Ga3GePd4 in #146, neutral palladium vacancy (V_Pd) (next to 5 Ga, 2 Ge and 6 Pd), 32-atom cell, from the pure elements / GGA-PBEsol / ΔE_f 1.59 eV
kullerudite (NiSe2), cobalt-on-nickel substitution (Co_Ni), 1 in 8 / r²SCAN / cell length a 4.902 angstrom / unit-cell edge length b 5.946 angstrom / lattice parameter c 3.653 angstrom / average distance from the impurity site to the 6 nearest atoms 2.409 angstrom / per-atom volume change ΔV/V_0 -0.696 %
Ca2PdSrY in #123, neutral calcium vacancy (V_Ca) (site 2 of 2), 30-atom cell, from the pure elements / GGA-PBEsol / ΔE_f 1.24 eV
Sc3As2S in P-3m1, (10-10) surface, 9.8 Å film / r²SCAN / average nearest-neighbor distance ⟨d_NN⟩ 2.584 angstrom / vertical distance between the film's topmost and bottommost nuclei 8.908 angstrom / minimum distance between any two atoms 2.496 angstrom
LiTa3O8 in P21/c / r²SCAN / density 8.200 g/cm^3 / average nearest-neighbor distance ⟨d_NN⟩ 1.912 angstrom / cell length a 7.463 angstrom / unit-cell edge length b 5.045 angstrom / lattice parameter c 15.27 angstrom / lattice angle β of the conventional cell 107.3 degrees [experiment: a = 7.41, b = 5.1, c = 15.12 Å (rotation and Weissenberg X-ray photographs, on the paper's own axes)]
CN4VZr4 in #1, neutral zirconium vacancy (Vac_Zr) (site 1 of 4), 30-atom cell, from the pure elements / PET-OMat-S (machine-learned potential) / ΔE_f 3.30 eV
O7Y2Zr2 in #12, nitrogen-on-oxygen substitution (N_O) (4-fold site), 1 in 21 / SevenNet-l3i5+D3(BJ) (machine-learned potential) / ΔE_sub 5.01 eV
CoNi4Pd3(100) surface in #139, 3.7 Å film / GGA-PBEsol / electronic density of states near the Fermi level (within about 0.2 eV) 1.508 states/eV per atom / spin polarisation of the electronic states near the Fermi level -79.06 % / largest local spin magnetic moment μ_spin 2.048 μ_B
Au2LaMgZn2(11-20) surface in #164, 8.9 Å film / GGA-PBEsol / E_vac − E_F 3.96 eV
AgGaLa4 in #124, hafnium-on-lanthanum substitution (Hf_La), 1 in 16 / r²SCAN / ΔE_sub 0.95 eV
Ti2Si in P63/mmc, (10-10) surface, 15.2 Å film / GGA-PBEsol / E_vac − E_F 4.22 eV
Nb2TaW3 in #123 / HSE (remark: doubtful: it includes the strain energy of another functional's geometry) / ΔE_f -0.05 eV atom⁻¹
F6FeLa(001) surface in #225, 4.3 Å film / PBEsol+U+SOC / largest local spin magnetic moment μ_spin 4.392 μ_B / highest atom-resolved orbital moment m_L in absolute value 0.006 μ_B
BCoNSc in #129, bismuth-on-scandium substitution (Bi_Sc), 1 in 8 / mBEEF / electronic density of states near the Fermi level (within about 0.4 eV) 0.293 states/eV per atom
As2NbRh in #62, gold-on-rhodium substitution (Au_Rh), 1 in 8 / r²SCAN / cell length a 5.750 angstrom / unit-cell edge length b 3.558 angstrom / lattice parameter c 12.88 angstrom / average distance from the impurity site to the 5 nearest atoms 2.624 angstrom / per-atom volume change ΔV/V_0 0.954 %
La5NiTe2 in Pbam, (010) surface, 18.8 Å film / HSEsol / E_vac − E_F 2.83 eV